At the HSE06+D3 level, CAsF5N2OS2 in P21/c shows a theoretical direct gap E_g,dir of 4.093 eV.
According to PBEsol+SOC, Cs2PuO2F4 in C2/m has a net magnetic moment μ of 0.19 μB per atom.
At the SCAN+rVV10 level, Cs5AuO2Te in P4/mmm (uniaxial strain ε = -1.5% along [001]) (remark: doubtful) shows a harmonic average of the effective mass of holes over crystal directions of 1.887 mₑ.
According to r²SCAN, CoNi5Cu4 in P4/mmm (uniaxial strain ε = -0.8% along [100]) has a theoretical energy band gap of 0.00 eV.
At the PBEsol+SOC level, Ce2AgAuSn2 in P3m1 shows a net magnetic moment μ of 0.32 μB per atom.
According to GGA-PBEsol, LaNiO6Cl in P312 (remark: not the ground state) has a C44 of 56.26 GPa, a maximum site-projected spin moment of 1.501 Bohr magnetons, an isotropic Poisson ratio (VRH) of 0.340, a longitudinal sound velocity v_l (polycrystalline) of 6.450 km/s, an aggregate shear-wave velocity V_S of 3.175 km/s and a Debye characteristic temperature from elastic data of 467.0 K.
According to SCAN, CdCoF5 in Immm (spins alternating (001) planes) has a maximum site-projected spin moment of 3.260 Bohr magnetons.
At the LDA level, Cs2Na2HfS4 in C222 shows an electron band mass of 0.45 mₑ.
At the HSE06+BSE level, TlAlO2 in Ima2 shows a refractive index n at 589 nm with electron-hole interaction of 2.495.
At the PET-MAD-S 1.6 (machine-learned potential) level, TaTiRu2 in Pmma ((010) plane strained biaxially by +1%) shows a volume per atom of 15.6 A^3/atom.
At the BEEF-vdW level, UNiSn2 in P4/nmm (remark: not the ground state) shows a net magnetic moment μ of 0.61 μB per atom.
At the HSE level, CaSnN2 in P4/nmm shows a volume per atom of 15.6 A^3/atom.
According to GGA-PBEsol, Cs2NaSbO4 in I-4 has an electron band mass of 0.45 mₑ.
According to MS0, Pb2InNbO6 in Fm-3m has a formation energy per atom of -1.84 eV per atom.
According to GGA-PBEsol, Nb5Mo3 in P4/mmm (at 15 GPa) (remark: doubtful: the k-mesh, or the interpolation on it, may be too coarse) has a density of states within about 0.2 eV of the Fermi energy of 0.687 states/eV per atom.
At the HSE level, rhombohedral double perovskite Ba2BiTaO6 shows a theoretical direct gap E_g,dir of 3.639 eV and a median of the energy distribution of optical transitions of 7.979 eV. When Ba2BiTaO6 (R-3) is measured, the band gap is 3.2 eV (film, 40 nm, optical absorption).
At the r²SCAN+rVV10 level, C6H14N8NiO2 in P21/c shows a largest H–ligand distance in the first coordination shell of 1.095 Å.
At the PET-MAD-S 1.6 (machine-learned potential) level, calcium silicofluoride in R-3 shows a frequency of the lowest Γ-point optical mode (negative values denote imaginary frequencies) of 97.10 1/cm.
According to GGA-PBEsol, FrCsMnF5 in Pmmm (remark: doubtful) has an electron band mass of 7.16 mₑ.
At the GGA-PBEsol level, RbLaO2 in R-3m shows a harmonic average of the effective mass of holes over crystal directions of 1.248 mₑ.
According to HSE, Pb7S3SeTe3 in R3m has a theoretical direct gap E_g,dir of 0.704 eV.
According to GGA-PBEsol, NpAlGa in P63/mmc has a density ρ of 10.34 g/cm3 and an avg. NN distance r_NN of 2.742 Å.
At the r²SCAN+D3(BJ) level, SnGeSSe3 in P3m1 ((0001) plane strained biaxially by +1.6%) shows a strain-induced change in total energy of 5.390 meV/atom and a half-trace of the in-plane stress tensor (compression negative) of 2.232 GPa.
According to GGA-PBEsol, VMo2S4 in C2/m (uniaxial strain ε = -1.2% along [001]) has a largest S–ligand distance in the first coordination shell of 2.538 Å and an average Poisson strain of 0.360 %.